Simulation summary

formula & symmetry & system & method & result & experiment \\
\hline
zinc germanium phosphide (ZnGeP$_{2}$) & P$\bar{4}$m2 & evaluated at temperature T = 600 K & r2SCAN meta-GGA & a-axis lattice thermal conductivity 24 W/(m K); lattice contribution to the b-axis thermal conductivity 24 W/(m K); κ$_{L}$ along c 20 W/(m K) & - \\
silver gold sulfide AgAuS$_{2}$ & C2/m & evaluated at temperature T = 300 K & r²SCAN+rVV10 & a-axis lattice thermal conductivity 1.3 W/(m K); lattice contribution to the b-axis thermal conductivity 6.7 W/(m K); κ$_{L}$ along c 3.6 W/(m K) & - \\
Cm$_{6}$HfO$_{12}$ & R$\bar{3}$ & evaluated at temperature T = 600 K & r2SCAN meta-GGA & a-axis lattice thermal conductivity 2.8 W/(m K); lattice contribution to the b-axis thermal conductivity 2.8 W/(m K); κ$_{L}$ along c 2.9 W/(m K) & - \\
VScLa$_2$S$_6$ & P2$_1$/c, No. 14 & at 600 K & r2SCAN meta-GGA & phonon thermal conductivity (κ$_{ph}$) 1.4 W/(m K); κ$_{L}$ (isotopically pure) 1.4 W/(m K); κ$_{ph}$ with boundary scattering for 100 nm grains 1.2 W/(m K); lattice thermal diffusivity α$_{L}$ 0.78 mm²/s; volumetric heat capacity at constant volume 1.85 MJ/(m³ K); heat-capacity-weighted anharmonic linewidth-to-frequency ratio in percent 4.5 & - \\
stillwellite-type PrGeBO$_{5}$ & P3$_{1}$ & evaluated at temperature T = 300 K & r2SCAN meta-GGA & a-axis lattice thermal conductivity 2.9 W/(m K); lattice contribution to the b-axis thermal conductivity 2.9 W/(m K); κ$_{L}$ along c 5.0 W/(m K) & - \\
2H-LaBr2 & P63/mmc & at 300 K & r²SCAN+rVV10 & phonon thermal conductivity (κ$_{ph}$) 4.7 W/(m K); κ$_{L}$ (isotopically pure) 4.7 W/(m K); κ$_{ph}$ with boundary scattering for 100 nm grains 3.1 W/(m K); lattice thermal diffusivity α$_{L}$ 3.9 mm²/s; volumetric heat capacity at constant volume 1.21 MJ/(m³ K); heat-capacity-weighted anharmonic linewidth-to-frequency ratio in percent 0.90 & - \\
titanium vanadium oxide TiVO$_{3}$ & R3c & evaluated at temperature T = 600 K & r²SCAN+U & a-axis lattice thermal conductivity 6.5 W/(m K); lattice contribution to the b-axis thermal conductivity 6.5 W/(m K); κ$_{L}$ along c 7.7 W/(m K) & - \\
copper indium fluoride CuInF$_{6}$ & R$\bar{3}$ & evaluated at temperature T = 600 K & r2SCAN meta-GGA & phonon thermal conductivity (κ$_{ph}$) 3.5 W/(m K); κ$_{L}$ (isotopically pure) 3.5 W/(m K); κ$_{ph}$ with boundary scattering for 100 nm grains 2.8 W/(m K); lattice thermal diffusivity α$_{L}$ 1.1 mm²/s; volumetric heat capacity at constant volume 3.16 MJ/(m³ K); heat-capacity-weighted anharmonic linewidth-to-frequency ratio in percent 5.7 & - \\
intermetallic RuIn$_{3}$ & P4$_{2}$/mnm & evaluated at temperature T = 300 K & r2SCAN meta-GGA & a-axis lattice thermal conductivity 4.0 W/(m K); lattice contribution to the b-axis thermal conductivity 4.0 W/(m K); κ$_{L}$ along c 3.4 W/(m K) & thermal conductivity = 2 W/(m K) (polycrystal, 290 K, steady state) \\
magnesium germanium phosphide (MgGeP$_{2}$) & I$\bar{4}$2d & evaluated at temperature T = 300 K & r2SCAN meta-GGA & a-axis lattice thermal conductivity 22 W/(m K); lattice contribution to the b-axis thermal conductivity 22 W/(m K); κ$_{L}$ along c 26 W/(m K) & - \\
cesium iron selenide CsFe$_{2}$Se$_{3}$ & Cmcm & evaluated at temperature T = 300 K & r²SCAN+rVV10 & phonon thermal conductivity (κ$_{ph}$) 1.3 W/(m K); κ$_{L}$ (isotopically pure) 1.4 W/(m K); κ$_{ph}$ with boundary scattering for 100 nm grains 1.1 W/(m K); lattice thermal diffusivity α$_{L}$ 0.94 mm²/s; volumetric heat capacity at constant volume 1.43 MJ/(m³ K); heat-capacity-weighted anharmonic linewidth-to-frequency ratio in percent 1.7 & - \\
tavorite-type lithium cobalt fluorosulfate & - & evaluated at temperature T = 600 K & r²SCAN+U & a-axis lattice thermal conductivity 1.8 W/(m K); lattice contribution to the b-axis thermal conductivity 2.0 W/(m K); κ$_{L}$ along c 1.6 W/(m K) & - \\
α-pentalithium gallate & - & evaluated at temperature T = 600 K & r2SCAN meta-GGA & a-axis lattice thermal conductivity 3.3 W/(m K); lattice contribution to the b-axis thermal conductivity 3.2 W/(m K); κ$_{L}$ along c 3.1 W/(m K) & - \\
tantalum vanadium oxide TaVO$_{4}$ & I4$_{1}$md & evaluated at temperature T = 300 K & r²SCAN+U & a-axis lattice thermal conductivity 12 W/(m K); lattice contribution to the b-axis thermal conductivity 12 W/(m K); κ$_{L}$ along c 11 W/(m K) & - \\
silver gold aluminum telluride AgAuAl$_{2}$Te$_{4}$ & I$\bar{4}$ & evaluated at temperature T = 300 K & r²SCAN+rVV10 & a-axis lattice thermal conductivity 0.49 W/(m K); lattice contribution to the b-axis thermal conductivity 0.49 W/(m K); κ$_{L}$ along c 0.38 W/(m K) & - \\
bismuth indate (BiInO$_{3}$) & Pnma & evaluated at temperature T = 300 K & r2SCAN meta-GGA & a-axis lattice thermal conductivity 2.5 W/(m K); lattice contribution to the b-axis thermal conductivity 2.7 W/(m K); κ$_{L}$ along c 2.8 W/(m K) & - \\